Compound	Space group	Case	Method	Result	expt.
CO2	Pbcn, orthorhombic	at a pressure of 1.5 GPa	vdW-DF2	mean electron effective mass 0.73 m_e	-
AgCNO	P21/m, monoclinic	-	PBEsol+D3(BJ)	volume 12.9 Å³/atom	volume = 14.89 Å³/atom (diffraction)